Simulation summary

ZrSe$_2$ (zirconium diselenide) (P$\bar{3}$m1) by PET-OMat-S+D3(BJ) (machine-learned potential) → modulus of rigidity (Hill average) 29.36 GPa, Hill Young's modulus E$_H$ 71.19 GPa, single-crystal elastic constant C11 111.9 GPa, single-crystal elastic constant C12 23.42 GPa, single-crystal elastic constant C13 14.40 GPa, single-crystal elastic constant C33 61.15 GPa
Li$_2$SrGeS$_4$ (I$\bar{4}$2m) by r2SCAN → modulus of rigidity (Hill average) 25.36 GPa, Hill Young's modulus E$_H$ 63.99 GPa, single-crystal elastic constant C11 87.61 GPa, single-crystal elastic constant C12 28.16 GPa, single-crystal elastic constant C13 30.39 GPa, single-crystal elastic constant C33 56.86 GPa
AlGa2N3 (Cmc21) by MACE-MPA-0 (machine-learned potential) → modulus of rigidity (Hill average) 103.2 GPa, Hill Young's modulus E$_H$ 255.6 GPa, energy relative to the composition-weighted average of AlN and GaN in their P63mc forms -0.186 meV/atom, Poisson's ratio (Voigt–Reuss–Hill average) 0.238, calculated Vickers hardness (empirical relation) 15.59 GPa, polycrystalline P-wave velocity 7.686 km/s
CeAgCuGe2 (I-4m2) by MACE-MPA-0 (machine-learned potential) → modulus of rigidity (Hill average) 42.03 GPa, Hill Young's modulus E$_H$ 108.4 GPa, single-crystal elastic constant C11 141.5 GPa, single-crystal elastic constant C12 48.35 GPa, single-crystal elastic constant C13 65.13 GPa, single-crystal elastic constant C33 134.6 GPa
Cd3Hg2SeTe4 (I-4m2) by Stillinger-Weber (force field) → modulus of rigidity (Hill average) 19.01 GPa, Hill Young's modulus E$_H$ 49.93 GPa, single-crystal elastic constant C11 71.76 GPa, single-crystal elastic constant C12 26.65 GPa, single-crystal elastic constant C13 34.75 GPa, single-crystal elastic constant C33 64.44 GPa
Pd$_2$Pt$_4$Ge$_3$ (Amm2) by PET-MAD-S 1.6 (machine-learned potential) → modulus of rigidity (Hill average) 19.50 GPa, Hill Young's modulus E$_H$ 56.16 GPa
Mg2Cd2Zn3HgTe8 (Cm) by PET-MAD-S 1.6 (machine-learned potential) → modulus of rigidity (Hill average) 16.31 GPa, Hill Young's modulus E$_H$ 43.14 GPa, highest phonon frequency at q = 0 for the cell used in the calculation 267.0 cm⁻¹, energy relative to the composition-weighted average of MgCdHg$_2$Te$_4$ and MgCdZn$_2$Te$_4$ in their Pmm2 forms 1.380 meV/atom, Poisson's ratio (Voigt–Reuss–Hill average) 0.323, polycrystalline P-wave velocity 3.380 km/s
MgCdZn2O4 (Pm) by SevenNet-0+D3(BJ) (machine-learned potential) → modulus of rigidity (Hill average) 32.08 GPa, Hill Young's modulus E$_H$ 88.54 GPa
L12 Ni$_3$Pd (Pm$\bar{3}$m) by PET-OMat-S (machine-learned potential) → modulus of rigidity (Hill average) 79.97 GPa, Hill Young's modulus E$_H$ 210.1 GPa, highest phonon frequency at q = 0 for the cell used in the calculation 264.2 cm⁻¹, ΔE$_{mix}$ vs. Fm$\bar{3}$m Ni and Fm$\bar{3}$m Pd 26.54 meV/atom, Poisson's ratio (Voigt–Reuss–Hill average) 0.314, polycrystalline P-wave velocity 5.488 km/s
fcc calcium by SevenNet-l3i5 (machine-learned potential) → modulus of rigidity (Hill average) 7.19 GPa, Hill Young's modulus E$_H$ 18.64 GPa, single-crystal elastic constant C11 20.44 GPa, single-crystal elastic constant C12 12.68 GPa, single-crystal elastic constant C44 10.85 GPa, Poisson's ratio (Voigt–Reuss–Hill average) 0.296 [experiment: shear modulus 8 GPa, Young's modulus 20 GPa (fcc), C11 28 GPa, C12 18 GPa, C44 14 GPa (single crystal), Poisson's ratio 0.31 (fcc, polycrystal, derived from measured elastic moduli)]
clausthalite (lead selenide) by r2SCAN → modulus of rigidity (Hill average) 28.88 GPa, Hill Young's modulus E$_H$ 72.93 GPa, single-crystal elastic constant C11 125.4 GPa, single-crystal elastic constant C12 14.15 GPa, single-crystal elastic constant C44 18.01 GPa, Poisson's ratio (Voigt–Reuss–Hill average) 0.263 [experiment: shear modulus 25.4 GPa, Young's modulus 65.2 GPa (300 K, from measured sound speeds, ultrasonic pulse-echo), C11 123.7 GPa (300 K), C12 19.7 GPa (rock salt, 77.4 K), C44 15.9 GPa (rock salt, 298 K), Poisson's ratio 0.29 (300 K, ultrasonic pulse-echo)]
NiAuCu$_2$In$_2$ (P3m1) by MACE-MPA-0 (machine-learned potential) → modulus of rigidity (Hill average) 22.83 GPa, Hill Young's modulus E$_H$ 64.10 GPa, single-crystal elastic constant C11 165.7 GPa, single-crystal elastic constant C12 94.85 GPa, single-crystal elastic constant C13 72.56 GPa, single-crystal elastic constant C33 188.3 GPa
VTaC$_2$ (P4/mmm) by PET-OMat-S (machine-learned potential) → modulus of rigidity (Hill average) 190.3 GPa, Hill Young's modulus E$_H$ 471.1 GPa, single-crystal elastic constant C11 551.3 GPa, single-crystal elastic constant C12 208.9 GPa, single-crystal elastic constant C13 136.1 GPa, single-crystal elastic constant C33 630.3 GPa
Pt12PdAu2 (C2/m) by EAM (force field) → modulus of rigidity (Hill average) 49.63 GPa, Hill Young's modulus E$_H$ 139.5 GPa, highest phonon frequency at q = 0 for the cell used in the calculation 163.2 cm⁻¹, energy relative to the composition-weighted average of Pt$_4$Pd and Pt$_4$Au in their R$\bar{3}$m forms -2.401 meV/atom
NaSbSeTe (R3m) by MACE-MPA-0 (machine-learned potential) → modulus of rigidity (Hill average) 14.56 GPa, Hill Young's modulus E$_H$ 37.52 GPa, single-crystal elastic constant C11 58.49 GPa, single-crystal elastic constant C12 22.08 GPa, single-crystal elastic constant C13 17.96 GPa, single-crystal elastic constant C33 39.08 GPa
L10 PdAu by PBE → modulus of rigidity (Hill average) 41.62 GPa, Hill Young's modulus E$_H$ 114.6 GPa, ΔE$_{mix}$ vs. Fm$\bar{3}$m Pd and Fm$\bar{3}$m Au -79.34 meV/atom, Poisson's ratio (Voigt–Reuss–Hill average) 0.377, polycrystalline P-wave velocity 3.722 km/s, transverse sound velocity v$_t$ of the polycrystalline aggregate 1.655 km/s
InGaAlP3 (P3m1) by PET-OMAD-S (machine-learned potential) → modulus of rigidity (Hill average) 36.59 GPa, Hill Young's modulus E$_H$ 94.28 GPa, single-crystal elastic constant C11 128.9 GPa, single-crystal elastic constant C12 49.58 GPa, single-crystal elastic constant C13 41.30 GPa, single-crystal elastic constant C33 145.8 GPa
TiBiRu2O6 (R3) by MACE-MPA-0 (machine-learned potential) → modulus of rigidity (Hill average) 22.19 GPa, Hill Young's modulus E$_H$ 64.01 GPa, highest phonon frequency at q = 0 for the cell used in the calculation 555.9 cm⁻¹, Poisson's ratio (Voigt–Reuss–Hill average) 0.443, polycrystalline P-wave velocity 5.260 km/s, transverse sound velocity v$_t$ of the polycrystalline aggregate 1.688 km/s
HfW$_3$O$_8$ (P1) by SevenNet-0 (machine-learned potential) (remark: doubtful: it relaxed to a cell whose proportions differ from the given one's by over 8%) → modulus of rigidity (Hill average) 46.43 GPa, Hill Young's modulus E$_H$ 127.7 GPa, highest phonon frequency at q = 0 for the cell used in the calculation 577.6 cm⁻¹, Poisson's ratio (Voigt–Reuss–Hill average) 0.375, polycrystalline P-wave velocity 4.801 km/s, transverse sound velocity v$_t$ of the polycrystalline aggregate 2.148 km/s
Lu$_2$Sc$_3$N$_5$ (Immm) by PBE → modulus of rigidity (Hill average) 152.9 GPa, Hill Young's modulus E$_H$ 364.4 GPa
TiNbSi4 (F222) by PET-OMat-S (machine-learned potential) → modulus of rigidity (Hill average) 116.3 GPa, Hill Young's modulus E$_H$ 279.7 GPa
Mg$_2$CdHg$_3$S$_6$ (Cm) by PET-OMAD-S (machine-learned potential) → modulus of rigidity (Hill average) 15.82 GPa, Hill Young's modulus E$_H$ 43.46 GPa, highest phonon frequency at q = 0 for the cell used in the calculation 336.8 cm⁻¹, energy relative to the composition-weighted average of CdHgS$_2$ and MgHgS$_2$ in their R3m forms -0.073 meV/atom, Poisson's ratio (Voigt–Reuss–Hill average) 0.374, polycrystalline P-wave velocity 3.796 km/s
Zn4HfZr3O12 (R3) by SevenNet-l3i5 (machine-learned potential) → modulus of rigidity (Hill average) 61.59 GPa, Hill Young's modulus E$_H$ 161.8 GPa, highest phonon frequency at q = 0 for the cell used in the calculation 712.4 cm⁻¹, energy relative to the composition-weighted average of ZnZrO$_3$ and ZnHfO$_3$ in their R3c forms 0.342 meV/atom, Poisson's ratio (Voigt–Reuss–Hill average) 0.314, polycrystalline P-wave velocity 6.047 km/s
Th$_2$Al (I4/mcm) by PET-MAD-S 1.6 (machine-learned potential) → modulus of rigidity (Hill average) 24.45 GPa, Hill Young's modulus E$_H$ 64.08 GPa, single-crystal elastic constant C11 83.91 GPa, single-crystal elastic constant C12 50.13 GPa, single-crystal elastic constant C13 38.30 GPa, single-crystal elastic constant C33 86.09 GPa